Relaxed structures from a DFT study of interstitial C in MgF2 (P42/mnm)

They can include metastable forms and reference structures, such as a clean host or a free molecule. Learned potentials proposed many of the starting structures, and made any amorphous part.

A periodic cell (CF52Mg26, charge +1, atomic moments summing to 0.6 μB), relaxed in r2SCAN with forces of up to 0.20 eV/Å left:
79
Lattice="9.2388 0 -3.0447 0 4.6194 -9.1341 4.6194 9.2388 0" pbc="T T T"
Mg 13.334 13.839 -11.981
F 8.379 10.024 -10.661
F 10.149 12.896 -10.657
Mg 6.843 6.944 -10.607
F 10.19 8.271 -10.625
Mg 11.477 11.432 -10.611
F 8.171 5.52 -10.433
Mg 4.612 4.664 -9.169
F 5.984 10.691 -9.194
F 12.44 12.419 -9.151
Mg 9.243 4.591 -9.058
F 10.663 6.008 -9.102
F 5.985 6.059 -9.055
F 3.192 7.779 -9.125
F 7.819 7.836 -9.11
Mg 4.613 9.229 -9.128
Mg 9.248 9.168 -9.096
F 10.601 10.59 -9.088
F 7.941 12.364 -9.143
F 1.003 5.897 -8.812
F 12.923 10.172 -7.656
F 5.538 3.744 -7.626
F 3.705 5.542 -7.598
F 8.328 5.506 -7.556
Mg 6.945 6.924 -7.573
F 5.539 8.341 -7.613
F 10.173 8.304 -7.574
F 3.679 10.088 -7.611
F 8.295 10.121 -7.618
Mg 6.902 11.563 -7.637
Mg 11.518 11.57 -7.618
F 5.393 12.915 -7.627
Mg 2.403 6.982 -7.494
F 3.219 3.244 -6.147
F 7.87 3.177 -6.086
Mg 4.645 4.626 -6.096
Mg 9.246 4.58 -6.067
F 10.651 5.968 -6.107
F 7.851 7.843 -6.059
Mg 4.656 9.248 -6.088
Mg 9.239 9.247 -6.102
F 6.026 10.646 -6.122
F 10.642 10.643 -6.087
F 6.024 6.046 -6.047
F 3.267 7.859 -6.006
Mg 2.345 2.31 -4.645
Mg 6.937 2.324 -4.58
F 10.205 3.624 -4.573
F 0.919 3.678 -4.551
F 5.586 3.746 -4.558
F 3.758 5.572 -4.582
Mg 11.488 6.824 -4.579
F 10.156 8.271 -4.609
F 12.947 10.1 -4.566
F 8.38 10.156 -4.57
F 8.333 5.485 -4.523
Mg 2.34 6.925 -4.522
Mg 6.956 6.948 -4.544
F 5.554 8.369 -4.519
F 3.28 3.306 -3.213
F 6.226 1.262 -3.086
F 1.442 1.414 -3.124
Mg 4.66 4.692 -3.073
Mg 9.336 9.205 -3.094
Mg 4.572 9.351 -3.117
F 7.863 3.147 -3.012
Mg 9.275 4.506 -3.047
F 10.604 5.933 -3.039
F 6.014 6.122 -2.973
F 12.356 7.675 -3.047
F 3.308 7.813 -2.959
F 7.836 7.883 -2.974
F 4.113 1.149 -1.695
Mg 2.552 2.4 -1.708
F 5.509 3.734 -1.547
F 3.672 5.464 -1.523
Mg 7.107 6.801 -1.5
F 5.74 8.753 -1.122
C 1.943 0.626 -0.596

A periodic cell (CF52Mg26, charge +3, atomic moments summing to 0.7 μB), relaxed in r2SCAN with forces of up to 0.31 eV/Å left:
79
Lattice="9.2388 0 -3.0447 0 4.6194 -9.1341 4.6194 9.2388 0" pbc="T T T"
F 10.378 13.117 -10.825
F 8.186 5.484 -10.674
F 10.261 8.263 -10.689
Mg 6.975 7.101 -10.569
F 8.403 9.941 -10.609
Mg 11.576 11.38 -10.628
F 10.65 6.031 -9.192
F 8.022 12.326 -9.183
F 12.522 12.455 -9.228
C 1.556 4.551 -9.137
Mg 4.741 4.649 -9.149
Mg 9.128 4.764 -9.068
F 1.178 5.842 -9.141
F 6.024 6.115 -9.129
F 3.241 7.752 -9.141
F 7.978 7.771 -9.059
Mg 9.401 9.113 -9.097
Mg 4.653 9.228 -9.117
F 6.051 10.689 -9.118
F 10.62 10.661 -9.119
F 1.095 3.938 -8.029
F 3.655 5.49 -7.684
F 12.945 10.198 -7.68
F 5.597 3.774 -7.627
F 5.612 8.38 -7.607
F 3.682 9.995 -7.589
F 8.448 9.991 -7.604
Mg 7.163 11.344 -7.619
Mg 11.569 11.593 -7.641
F 8.278 5.539 -7.538
Mg 6.963 6.974 -7.542
Mg 2.511 7.053 -7.471
F 10.304 8.312 -7.539
F 3.233 3.223 -6.18
F 6.006 10.724 -6.175
F 7.919 3.203 -6.135
Mg 4.625 4.649 -6.116
Mg 9.24 4.636 -6.076
F 10.615 6.034 -6.074
F 5.963 6.109 -6.071
Mg 4.711 9.244 -6.064
F 10.655 10.698 -6.084
F 3.353 7.822 -5.954
F 7.947 7.812 -5.989
Mg 9.359 9.206 -6.048
Mg 2.282 2.35 -4.635
Mg 6.936 2.479 -4.638
F 10.199 3.698 -4.574
F 0.915 3.776 -4.621
F 5.581 3.818 -4.593
F 3.698 5.493 -4.576
Mg 11.564 6.761 -4.562
F 8.302 10.136 -4.617
F 8.294 5.478 -4.518
Mg 2.373 6.887 -4.509
Mg 6.913 6.931 -4.54
F 5.591 8.43 -4.468
F 12.792 10.105 -4.547
F 10.398 8.478 -4.361
F 3.322 3.192 -3.175
Mg 9.281 4.554 -3.054
Mg 4.651 4.653 -3.07
Mg 4.497 9.377 -3.097
F 1.403 1.425 -2.987
F 5.981 1.49 -3.029
F 7.89 3.161 -3.048
F 10.591 6.005 -3.025
F 5.976 6.104 -2.974
F 12.584 7.566 -3.029
F 7.853 7.79 -2.956
Mg 9.037 9.301 -3.046
Mg 11.899 9.293 -3.039
F 3.327 7.788 -2.927
Mg 2.445 2.476 -1.651
F 3.632 0.885 -1.463
F 5.584 3.792 -1.524
F 3.661 5.372 -1.517
Mg 7.115 6.679 -1.519
F 5.698 8.551 -1.098

A periodic cell (CF128Mg64, charge +1, atomic moments summing to 0.6 μB), relaxed in r2SCAN with forces of up to 0.11 eV/Å left:
193
Lattice="-9.2388 -9.2388 0 9.2388 -9.2388 0 0 -9.2388 12.1788" pbc="T T T"
F -1.368 -15.329 0.032
Mg -4.607 -13.86 0.018
Mg 0.023 -13.895 0.003
F -3.204 -12.473 0
F -5.946 -10.696 0.007
F 3.237 -10.681 -0.001
Mg 4.613 -9.267 0.006
F -3.161 -7.862 0.016
F 6.065 -7.888 0.025
F -6.077 -6.097 0.008
F 3.237 -6.023 -0.001
Mg -4.649 -4.683 0
Mg 0 -4.629 0
F -3.27 -3.299 0.004
F -1.517 -1.56 0.012
Mg 8.729 -9.284 0.22
F 0.971 -17.207 0.362
F 0.926 -14.794 1.545
F -3.724 -14.74 1.532
F -0.902 -12.971 1.51
F 3.686 -13.011 1.529
F -5.556 -12.942 1.516
Mg 2.312 -11.574 1.526
Mg -6.964 -11.538 1.538
Mg -2.299 -11.545 1.515
F -8.476 -10.189 1.538
F 0.923 -10.17 1.512
F 5.531 -10.184 1.532
F -3.706 -10.139 1.509
F -5.538 -8.315 1.514
F -0.887 -8.335 1.516
F 3.715 -8.346 1.515
Mg -2.287 -6.941 1.524
Mg 2.317 -6.934 1.512
F -3.74 -5.577 1.528
F 0.929 -5.514 1.511
F -0.925 -3.741 1.527
Mg -2.38 -16.12 1.579
Mg 2.36 -16.118 1.642
Mg 6.849 -11.665 1.569
F -1.106 -17.601 1.742
F -3.218 -12.448 3.033
F 3.232 -10.664 3.04
F -6.052 -10.614 3.033
F -1.39 -10.643 3.035
Mg 4.615 -9.251 3.049
Mg -4.612 -9.246 3.041
Mg 0.013 -9.248 3.027
F -3.218 -7.846 3.041
F 1.409 -7.844 3.023
F -1.399 -6.021 3.04
F 3.23 -6.014 3.026
Mg 0.006 -4.632 3.049
Mg -0.019 -18.517 3.139
F 1.392 -17.097 3.075
F -3.286 -17.036 3.089
F 3.227 -15.262 3.126
F -1.407 -15.243 3.064
Mg -0.003 -13.851 3.059
Mg 4.614 -13.884 3.073
Mg -4.631 -13.832 3.052
F -7.846 -12.457 3.053
F 1.407 -12.471 3.053
F 5.994 -12.506 3.093
F 7.814 -10.692 3.052
F -0.905 -8.332 4.543
Mg 2.322 -6.932 4.528
F 0.911 -19.406 4.611
F -0.92 -17.58 4.618
F 3.707 -17.577 4.57
Mg -2.309 -16.159 4.586
Mg 2.302 -16.187 4.623
F 0.92 -14.769 4.579
F 5.521 -14.783 4.588
F -3.691 -14.74 4.56
F 3.704 -12.951 4.586
F 8.332 -12.962 4.571
F -5.517 -12.925 4.566
F -0.892 -12.933 4.575
Mg -6.922 -11.552 4.58
Mg 6.928 -11.57 4.595
Mg -2.301 -11.544 4.558
Mg 2.318 -11.549 4.574
F -3.71 -10.155 4.563
F 0.92 -10.157 4.552
F 5.538 -10.162 4.566
F 3.703 -8.347 4.565
Mg -2.311 -6.935 4.561
F 0.917 -5.54 4.559
F -5.991 -15.252 6.032
Mg 0.011 -9.239 6.048
F 1.41 -7.853 6.043
F -1.386 -19.902 6.105
Mg -4.596 -18.477 6.074
Mg 0.006 -18.496 6.131
F -3.199 -17.073 6.101
F 1.404 -17.093 6.123
F 6.009 -17.077 6.08
F 3.218 -15.258 6.122
F -1.368 -15.244 6.086
Mg 4.605 -13.852 6.103
Mg -4.591 -13.844 6.077
Mg 0.023 -13.843 6.098
F -7.827 -12.473 6.095
F 6.024 -12.481 6.108
F -3.192 -12.442 6.09
F 1.411 -12.435 6.12
F -6.012 -10.638 6.098
F -1.379 -10.628 6.083
F 3.222 -10.625 6.104
Mg -4.614 -9.246 6.092
F -1.404 -6.016 6.079
Mg 0.008 -4.629 6.083
Mg -6.902 -16.174 7.508
F -0.944 -8.306 7.542
F -0.896 -22.221 7.627
Mg -2.283 -20.82 7.621
Mg 2.322 -20.802 7.614
F -3.696 -19.433 7.583
F 0.923 -19.412 7.638
F -5.495 -17.571 7.597
F -0.866 -17.563 7.627
F 3.718 -17.577 7.621
Mg -2.25 -16.15 7.602
Mg 2.314 -16.177 7.637
Mg 6.907 -16.152 7.589
F -8.318 -14.793 7.584
F -3.657 -14.753 7.588
F 5.529 -14.766 7.612
F 0.941 -14.741 7.635
F -5.49 -12.923 7.588
F -0.876 -12.923 7.626
Mg -2.27 -11.528 7.602
Mg 2.314 -11.504 7.632
F -3.673 -10.139 7.623
F 0.893 -10.109 7.647
F 3.704 -12.924 7.654
F -7.832 -17.053 9.037
F -5.976 -15.191 8.955
Mg 0.033 -23.141 9.129
F -3.194 -21.727 9.143
F 1.425 -21.741 9.134
F -1.385 -19.896 9.138
F 3.239 -19.902 9.145
Mg -4.507 -18.486 9.084
Mg 0.016 -18.492 9.149
Mg 4.62 -18.486 9.136
F -3.088 -17.12 9.075
F 6.028 -17.082 9.136
F 3.245 -15.271 9.146
F 7.871 -15.312 9.141
Mg 4.651 -13.887 9.13
Mg -4.572 -13.838 9.089
Mg 0.021 -13.843 9.146
F -3.196 -12.455 9.098
Mg -0.082 -9.11 9.056
F 1.416 -17.087 9.153
F -1.372 -15.236 9.15
F 1.38 -12.355 9.207
F -1.335 -10.633 9.204
F 3.186 -10.558 9.212
F -5.176 -17.369 10.511
Mg -6.705 -16.078 10.459
F 3.7 -22.252 10.641
F -3.691 -19.429 10.643
Mg -2.296 -16.188 10.645
F -3.743 -14.814 10.631
Mg -2.374 -11.633 10.645
F 0.966 -24.087 10.655
F -0.884 -22.245 10.659
Mg -2.275 -20.818 10.659
Mg 2.316 -20.817 10.655
F 0.926 -19.414 10.662
F 5.539 -19.41 10.657
F -0.885 -17.574 10.659
F 3.731 -17.576 10.668
F 8.271 -17.632 10.698
Mg 2.322 -16.177 10.664
Mg 6.91 -16.162 10.663
F 5.549 -14.778 10.676
F 0.945 -14.742 10.66
F -0.922 -12.962 10.662
F 3.761 -13 10.651
Mg 2.449 -11.639 10.684
F 1.067 -9.737 11.068
C -7.353 -17.824 11.57
Mg -4.58 -18.451 12.145
F 1.37 -12.394 12.142
F 1.417 -21.74 12.176
F -1.381 -19.896 12.171
Mg 0.015 -18.49 12.177
F 1.412 -17.083 12.174
F -1.398 -15.256 12.17

A periodic cell (CF52Mg26, charge +2), relaxed in r2SCAN with forces of up to 0.15 eV/Å left:
79
Lattice="9.2388 0 -3.0447 0 4.6194 -9.1341 4.6194 9.2388 0" pbc="T T T"
F 8.42 5.538 -10.667
Mg 7.136 6.957 -10.67
F 10.078 8.326 -10.658
Mg 11.712 11.418 -10.671
F 8.261 10.138 -10.58
F 6.051 5.942 -9.257
Mg 9.233 4.612 -9.15
F 3.144 7.85 -9.151
F 10.646 10.638 -9.205
F 7.788 12.498 -9.182
F 12.38 12.5 -9.184
Mg 4.513 4.703 -9.128
F 1.394 5.971 -9.08
F 10.634 6.011 -9.103
F 7.796 7.88 -9.102
Mg 4.625 9.117 -9.122
Mg 9.246 9.232 -9.113
F 6.033 10.511 -9.107
Mg 4.634 13.821 -9.138
F 5.435 3.673 -7.673
Mg 6.908 6.869 -7.654
F 3.686 5.575 -7.599
F 8.34 5.566 -7.645
Mg 11.508 6.95 -7.6
Mg 2.261 6.956 -7.58
F 5.479 8.185 -7.616
F 3.853 10.113 -7.593
F 8.368 10.23 -7.63
F 12.964 10.167 -7.633
Mg 6.908 11.53 -7.625
Mg 11.505 11.536 -7.642
F 5.482 12.867 -7.619
F 10.107 8.348 -7.533
F 7.782 3.28 -6.169
F 3.126 3.247 -6.089
Mg 4.555 4.575 -6.125
Mg 9.2 4.664 -6.122
F 6.003 5.921 -6.134
F 3.169 7.867 -6.061
F 7.801 7.884 -6.084
Mg 4.633 9.171 -6.08
Mg 9.149 9.336 -6.096
F 6.053 10.541 -6.116
F 10.666 6.017 -6.038
F 12.409 7.863 -6.043
F 10.685 10.587 -6.03
Mg 6.854 6.889 -4.687
F 8.454 0.956 -4.579
Mg 2.144 2.316 -4.633
Mg 7.112 2.356 -4.612
F 0.845 3.715 -4.569
F 10.032 3.74 -4.589
F 3.743 5.566 -4.581
F 8.271 5.565 -4.644
Mg 11.703 6.8 -4.559
F 8.367 10.332 -4.571
F 5.406 3.512 -4.471
F 5.525 8.29 -4.536
F 9.896 8.112 -4.154
F 6.316 1.335 -3.085
F 1.409 1.391 -3.055
F 7.846 3.355 -3.069
Mg 4.671 4.747 -3.102
F 11.034 5.724 -3.067
F 6.129 6.043 -3.074
F 12.431 7.85 -3.061
F 7.954 8.084 -3.051
Mg 4.6 9.24 -3.061
Mg 4.547 1.852 -2.999
F 3.174 3.229 -3.049
Mg 9.251 4.811 -3.036
C 9.25 7.435 -3.03
F 9.896 8.165 -1.931
F 5.404 3.432 -1.722
F 5.519 8.276 -1.555
F 3.682 1.077 -1.494
F 3.917 5.53 -1.538
Mg 2.092 2.338 -1.449
Mg 6.845 6.859 -1.437

A periodic cell (CF128Mg64, charge +2), relaxed in r2SCAN with forces of up to 0.11 eV/Å left:
193
Lattice="-9.2388 -9.2388 0 9.2388 -9.2388 0 0 -9.2388 12.1788" pbc="T T T"
Mg -0.081 -18.404 0.042
F -1.458 -15.264 0.012
F 3.191 -15.234 0.026
Mg -4.601 -13.874 0.047
Mg -0.028 -13.904 0.037
Mg 4.617 -13.866 0.036
F -3.172 -12.506 0.019
F -1.394 -10.653 0.004
F 3.208 -10.665 0.018
Mg -4.573 -9.266 0.015
Mg 4.581 -9.263 0.037
Mg 0.002 -9.245 0.002
F 1.405 -7.849 0.005
F -1.398 -6.022 0.021
F 3.215 -6.011 0.007
Mg -0.002 -4.633 0.019
F 5.986 -12.458 0.087
F 5.996 -7.885 0.08
Mg 2.31 -16.205 1.542
F 0.882 -14.835 1.511
F -0.89 -12.963 1.539
F 3.694 -12.958 1.542
F -5.538 -12.929 1.516
Mg -2.293 -11.562 1.529
Mg 2.292 -11.578 1.537
Mg -6.952 -11.539 1.522
F -3.718 -10.187 1.528
F 0.904 -10.181 1.518
F 5.522 -10.168 1.542
F -8.367 -10.138 1.48
F -5.525 -8.343 1.504
F -0.902 -8.337 1.526
F 3.695 -8.345 1.549
Mg -2.311 -6.944 1.518
Mg 2.308 -6.937 1.528
F -3.727 -5.552 1.535
F 0.919 -5.528 1.529
F -0.895 -3.69 1.526
F -0.916 -17.537 1.559
Mg -2.335 -16.167 1.589
F -3.725 -14.785 1.552
Mg 6.933 -11.55 1.574
F 1.402 -17.106 3.05
F 3.201 -15.264 3.048
F -7.85 -12.466 3.042
F -3.212 -12.472 3.041
F -6.051 -10.635 3.043
F -1.39 -10.636 3.046
Mg -4.631 -9.256 3.043
Mg 0.009 -9.25 3.034
F -3.226 -7.863 3.027
F -1.408 -6.016 3.034
Mg 0.001 -4.635 3.046
Mg 0.002 -18.49 3.077
F -3.227 -17.1 3.082
F -1.407 -15.255 3.075
Mg -4.634 -13.854 3.056
Mg 0.001 -13.875 3.066
Mg 4.602 -13.861 3.052
F 1.39 -12.471 3.067
F 6.025 -12.48 3.069
F 3.19 -10.64 3.067
F 7.843 -10.638 3.063
Mg 4.61 -9.258 3.066
F 1.405 -7.864 3.057
F 3.208 -6.022 3.055
Mg -2.3 -11.542 4.537
F -0.912 -8.296 4.548
Mg -2.333 -6.928 4.521
F 0.899 -19.417 4.592
F -0.905 -17.574 4.585
F 3.698 -17.578 4.561
Mg -2.312 -16.179 4.592
Mg 2.305 -16.177 4.58
F -3.723 -14.782 4.571
F 0.915 -14.768 4.581
F 5.509 -14.793 4.556
F 8.351 -12.965 4.574
F -5.543 -12.949 4.565
F -0.891 -12.924 4.586
F 3.699 -12.935 4.59
Mg -6.95 -11.572 4.573
Mg 6.945 -11.567 4.581
Mg 2.288 -11.54 4.588
F -3.713 -10.163 4.567
F 5.52 -10.188 4.581
F 0.874 -10.137 4.634
F 3.716 -8.342 4.602
Mg 2.316 -6.96 4.562
F 0.89 -5.59 4.592
F -3.244 -12.452 6.023
F -3.233 -7.886 6.037
F -1.398 -19.889 6.106
Mg -4.574 -18.501 6.093
Mg -0.002 -18.483 6.109
Mg 4.583 -18.496 6.071
F -3.195 -17.091 6.116
F 1.401 -17.087 6.101
F -1.401 -15.254 6.09
F 3.212 -15.251 6.101
F 7.787 -15.267 6.092
F -6.04 -15.227 6.076
Mg -4.617 -13.857 6.071
Mg -0.001 -13.87 6.094
Mg 4.637 -13.878 6.061
F -7.817 -12.548 6.137
F 6.061 -12.505 6.087
F -6.03 -10.658 6.089
F -1.41 -10.592 6.138
F 3.164 -10.594 6.148
Mg -0.077 -9.153 6.069
Mg -0.017 -4.67 6.076
F 1.395 -12.428 6.161
F 1.444 -7.9 6.177
Mg 6.771 -16.19 7.536
Mg -2.403 -11.597 7.52
F -0.885 -22.218 7.591
Mg -2.3 -20.811 7.61
Mg 2.33 -20.787 7.612
F -3.711 -19.449 7.623
F 0.913 -19.419 7.625
F -5.413 -17.561 7.617
F -0.894 -17.569 7.632
F 3.721 -17.561 7.608
Mg -6.743 -16.17 7.594
Mg -2.276 -16.152 7.627
Mg 2.289 -16.16 7.622
F 0.886 -14.755 7.623
F 5.496 -14.796 7.614
F -3.696 -14.745 7.609
F -5.475 -12.921 7.621
F -0.972 -12.942 7.568
F 3.853 -12.936 7.588
Mg 2.456 -11.657 7.629
F -3.7 -10.139 7.63
F -0.866 -8.153 7.611
F -8.451 -15.004 7.775
F 0.658 -10.339 8.032
Mg -0.018 -22.954 9.135
F -3.147 -21.771 9.145
F 1.458 -21.742 9.141
F -1.376 -19.924 9.143
F 3.225 -19.885 9.145
Mg -4.545 -18.497 9.142
Mg 0.009 -18.488 9.144
Mg 4.581 -18.471 9.144
F -7.546 -17.161 9.132
F -3.177 -17.078 9.144
F 1.416 -17.094 9.145
F 6.03 -17.098 9.142
F 3.226 -15.261 9.142
F 7.788 -15.278 9.142
F -5.976 -15.201 9.141
F -1.396 -15.202 9.144
Mg 4.63 -13.878 9.142
Mg -4.561 -13.824 9.142
Mg 0.013 -13.768 9.147
F 1.761 -12.717 9.142
F -3.161 -12.38 9.143
F 3.206 -10.616 9.143
F -1.296 -10.356 9.142
C -0.007 -11.024 9.157
Mg -0.058 -7.365 9.168
F 0.659 -10.299 10.262
F 0.775 -24.284 10.475
F -0.873 -22.219 10.69
F 3.759 -22.166 10.664
Mg -2.295 -20.811 10.675
Mg 2.327 -20.791 10.673
F -3.708 -19.451 10.663
F 0.909 -19.425 10.664
F 5.542 -19.379 10.66
F -5.413 -17.568 10.667
F -0.894 -17.574 10.657
F 3.727 -17.558 10.68
F 8.346 -17.402 10.695
Mg -6.737 -16.18 10.682
Mg -2.273 -16.154 10.661
Mg 2.293 -16.158 10.665
F 0.891 -14.753 10.668
F 5.49 -14.795 10.673
F -3.697 -14.749 10.676
F -0.987 -12.961 10.727
F 3.85 -12.937 10.698
Mg 2.455 -11.655 10.657
Mg 6.754 -16.194 10.755
Mg -2.407 -11.606 10.771
F 1.423 -21.797 12.149
F -6.074 -19.835 12.139
F -7.8 -17.148 12.096
F 1.389 -12.422 12.124
F 7.827 -19.844 12.152
F -3.194 -17.095 12.171

A periodic cell (CF52Mg26, charge +3, atomic moments summing to 0.7 μB), relaxed in r2SCAN with forces of up to 0.14 eV/Å left:
79
Lattice="9.2388 0 -3.0447 0 4.6194 -9.1341 4.6194 9.2388 0" pbc="T T T"
F 8.428 5.533 -10.664
Mg 7.11 6.904 -10.66
F 10.084 8.314 -10.66
F 8.379 10.284 -10.718
Mg 11.79 11.39 -10.643
F 6.054 5.936 -9.231
F 3.141 7.828 -9.152
Mg 9.254 9.267 -9.151
F 10.672 10.65 -9.215
F 7.773 12.516 -9.211
F 12.396 12.507 -9.18
Mg 9.248 4.617 -9.139
Mg 4.476 4.752 -9.073
F 1.415 5.952 -9.086
F 10.638 6.005 -9.095
F 7.776 7.923 -9.149
Mg 4.672 9.037 -9.119
F 6.055 10.461 -9.1
Mg 4.639 13.821 -9.136
F 5.41 3.662 -7.675
Mg 6.944 6.878 -7.658
F 8.355 10.263 -7.698
F 3.677 5.583 -7.552
F 8.37 5.59 -7.632
Mg 2.262 6.944 -7.566
Mg 11.493 6.963 -7.601
F 5.492 8.149 -7.583
F 10.078 8.36 -7.559
F 3.833 10.035 -7.642
F 12.975 10.183 -7.629
Mg 6.897 11.544 -7.624
Mg 11.515 11.562 -7.638
F 5.47 12.855 -7.621
F 6.047 5.85 -6.152
Mg 9.103 9.388 -6.171
F 3.122 3.228 -6.076
F 7.752 3.321 -6.122
Mg 4.548 4.555 -6.11
Mg 9.203 4.684 -6.103
F 3.153 7.878 -6.052
F 7.807 7.884 -6.057
Mg 4.627 9.161 -6.078
F 6.044 10.531 -6.13
F 10.68 6.024 -6.018
F 12.409 7.861 -6.039
F 10.67 10.592 -6.045
Mg 6.804 6.841 -4.722
F 8.453 0.941 -4.578
Mg 2.116 2.302 -4.633
Mg 7.093 2.306 -4.618
F 10.046 3.712 -4.596
F 3.761 5.578 -4.574
Mg 11.757 6.776 -4.567
F 8.368 10.314 -4.57
F 0.825 3.704 -4.548
F 8.378 5.681 -4.524
F 5.526 8.272 -4.535
F 5.374 3.466 -4.422
F 9.914 8.156 -4.155
F 6.286 1.292 -3.081
F 1.424 1.358 -3.052
F 7.812 3.307 -3.067
Mg 4.639 4.752 -3.085
F 6.122 6.029 -3.07
F 12.432 7.829 -3.054
F 7.998 8.086 -3.054
Mg 4.6 9.233 -3.065
Mg 4.56 1.938 -3.05
F 3.147 3.238 -3.047
Mg 9.252 4.621 -3.046
F 10.788 5.923 -3.049
C 9.291 7.707 -3.049
F 9.913 8.168 -1.951
F 5.403 3.421 -1.721
F 5.51 8.252 -1.557
F 3.742 1.07 -1.539
Mg 2.116 2.303 -1.46
F 3.894 5.477 -1.486
Mg 6.801 6.822 -1.409

A periodic cell (CF128Mg64, charge +3, atomic moments summing to 0.7 μB), relaxed in r2SCAN:
193
Lattice="-9.2388 -9.2388 0 9.2388 -9.2388 0 0 -9.2388 12.1788" pbc="T T T"
F -1.44 -15.291 0.002
F 3.179 -15.236 0.008
Mg -4.607 -13.886 0.036
Mg -0.027 -13.903 0.029
Mg 4.599 -13.876 0.028
Mg -4.57 -9.257 0.005
Mg 4.582 -9.261 0.027
Mg -0.133 -18.333 0.096
F 6.005 -12.496 0.107
F 6.025 -7.909 0.067
Mg 2.31 -16.197 1.539
F -3.737 -14.781 1.539
F 0.88 -14.831 1.506
F -0.898 -12.962 1.521
F 3.683 -12.952 1.524
F -5.553 -12.923 1.491
Mg -2.303 -11.563 1.503
Mg 2.285 -11.571 1.515
Mg -6.96 -11.519 1.517
F -3.726 -10.186 1.513
F 0.896 -10.178 1.485
F 5.523 -10.167 1.526
F -8.388 -10.122 1.466
F -5.533 -8.341 1.485
F -0.9 -8.313 1.486
F 3.7 -8.331 1.528
Mg -2.309 -6.922 1.492
Mg 2.3 -6.931 1.509
F -3.742 -5.554 1.52
F 0.913 -5.512 1.496
F -0.883 -3.657 1.489
F -0.941 -17.514 1.607
Mg -2.352 -16.148 1.592
Mg 6.934 -11.537 1.579
F 1.401 -17.103 3.041
F 3.195 -15.255 3.042
Mg -4.646 -13.848 3.04
Mg 4.59 -13.849 3.037
F -7.856 -12.456 3.025
F -3.215 -12.476 3.017
F -6.055 -10.626 3.032
F -1.393 -10.63 3.016
F 3.18 -10.625 3.045
Mg -4.63 -9.248 3.027
Mg 0.003 -9.242 2.984
Mg 4.603 -9.245 3.05
F -3.232 -7.851 2.997
F 1.4 -7.859 3.034
F -1.418 -5.989 3.003
F 3.193 -6.012 3.035
Mg -0.002 -4.622 3.02
Mg 0.001 -18.483 3.093
F -3.235 -17.09 3.08
F -1.419 -15.229 3.074
Mg 0.001 -13.866 3.054
F 1.382 -12.457 3.05
F 6.02 -12.475 3.058
F 7.841 -10.629 3.061
F 3.705 -17.573 4.549
F 5.503 -14.78 4.537
Mg -2.298 -11.54 4.497
F -0.941 -8.275 4.471
Mg 2.308 -6.953 4.538
Mg -2.35 -6.908 4.485
F 0.895 -19.419 4.591
F -0.9 -17.552 4.591
Mg -2.31 -16.161 4.585
Mg 2.303 -16.176 4.567
F -3.742 -14.792 4.557
F 0.915 -14.757 4.58
F 8.336 -12.958 4.552
F -5.551 -12.95 4.553
F -0.879 -12.901 4.587
F 3.684 -12.924 4.586
Mg -6.952 -11.571 4.561
Mg 6.93 -11.561 4.572
Mg 2.276 -11.52 4.56
F -3.71 -10.169 4.551
F 5.507 -10.184 4.563
F 0.852 -10.119 4.612
F 3.703 -8.337 4.592
F 0.879 -5.585 4.569
Mg -4.638 -13.874 6.049
Mg 4.63 -13.886 6.04
F -3.229 -12.497 5.97
Mg -4.652 -9.263 6.049
Mg -0.133 -9.092 5.982
F -3.211 -7.908 6.011
Mg -0.031 -4.657 6.044
F -1.412 -19.882 6.093
Mg -4.574 -18.494 6.071
Mg -0.005 -18.482 6.103
F -3.198 -17.086 6.1
F 1.408 -17.093 6.093
F 3.215 -15.258 6.087
F -6.062 -15.232 6.071
F -1.413 -15.208 6.11
Mg 0.01 -13.846 6.083
F -7.816 -12.557 6.126
F 6.037 -12.499 6.084
F -6.026 -10.663 6.077
F 3.166 -10.592 6.134
F -1.437 -6.051 6.076
F 1.393 -12.397 6.163
F -1.407 -10.591 6.15
F 1.417 -7.898 6.162
Mg 6.774 -16.212 7.516
Mg -2.456 -11.652 7.465
F -0.892 -22.217 7.565
Mg -2.306 -20.806 7.595
Mg 2.326 -20.787 7.595
F -3.731 -19.457 7.612
F 0.906 -19.423 7.612
F -5.431 -17.576 7.604
F -0.897 -17.564 7.622
F 3.744 -17.567 7.594
Mg -6.753 -16.187 7.58
Mg -2.296 -16.17 7.607
Mg 2.31 -16.181 7.6
F 5.504 -14.819 7.574
F -3.702 -14.746 7.599
F 0.912 -14.747 7.602
F 3.826 -13.012 7.618
F -5.467 -12.917 7.604
Mg 2.524 -11.688 7.59
F -3.683 -10.157 7.616
F -0.852 -8.175 7.628
F -0.881 -12.828 7.663
F -8.477 -15.034 7.803
F 0.67 -10.299 8.03
Mg -0.036 -22.914 9.127
F -3.149 -21.782 9.127
F 1.463 -21.742 9.127
F -1.383 -19.927 9.127
F 3.225 -19.891 9.127
Mg -4.551 -18.496 9.127
Mg 0.007 -18.49 9.127
Mg 4.582 -18.487 9.128
F -7.571 -17.196 9.129
F -3.193 -17.082 9.128
F 1.415 -17.087 9.127
F 6.045 -17.123 9.127
F 3.225 -15.271 9.128
F 7.753 -15.252 9.129
F -5.995 -15.217 9.129
F -1.418 -15.219 9.127
Mg 0.015 -13.906 9.127
Mg 4.686 -13.943 9.127
Mg -4.584 -13.837 9.127
F 1.532 -12.526 9.13
F -3.149 -12.394 9.127
C 0.051 -10.762 9.13
F 3.186 -10.633 9.129
F -1.239 -10.386 9.127
Mg -0.036 -7.25 9.132
F 0.67 -10.291 10.226
F 0.764 -24.275 10.46
F -3.728 -19.458 10.643
F 0.907 -19.422 10.643
F 5.554 -19.396 10.638
F -0.896 -17.564 10.633
F 8.383 -17.415 10.631
Mg -2.296 -16.169 10.647
F 3.829 -13.012 10.637
F -0.882 -12.827 10.593
F -0.888 -22.219 10.689
F 3.773 -22.155 10.652
Mg -2.302 -20.809 10.66
Mg 2.325 -20.788 10.659
F -5.429 -17.578 10.652
F 3.742 -17.565 10.661
Mg -6.75 -16.19 10.676
Mg 2.308 -16.179 10.654
Mg 6.77 -16.214 10.742
F 5.501 -14.82 10.68
F -3.702 -14.746 10.656
F 0.909 -14.746 10.653
Mg 2.526 -11.688 10.668
Mg -2.459 -11.652 10.792
F 1.421 -21.796 12.128
F -6.071 -19.83 12.123
F 7.828 -19.828 12.105
F -7.821 -17.142 12.091
F -1.415 -15.204 12.146
F 1.39 -12.392 12.092
F -3.199 -21.74 12.171
F -1.409 -19.882 12.161
F 3.212 -19.902 12.177
Mg -0.004 -18.481 12.153
F -3.196 -17.086 12.156
F 1.406 -17.089 12.162
F 3.213 -15.255 12.168
Mg 0.007 -13.84 12.172
